Calculated properties

Calculations on Ba2TeI2 (space group P-3m1) with DFT-HSE06 yield a computed band gap of 3.32 eV.
With DFT-r2SCAN, we obtain for CuGaTeSe (space group Pmm2) a computed band gap of 0.00 eV. Experimentally, CuGaTeSe (I-42d) has a band gap of 1.5 eV (film, optical transmittance and reflectance).
With DFT-r2SCAN, we obtain for Zr4Co7Si6 (space group Im-3m, no. 229) a computed band gap of 0.00 eV.
Calculations on HgCd4Te5 (space group R3m, no. 160) with evGW0 yield a computed band gap of 1.09 eV. In the lab, HgCd4Te5 (alloy, F-43m) shows a band gap of 1.05 eV (300 K, optical transmission).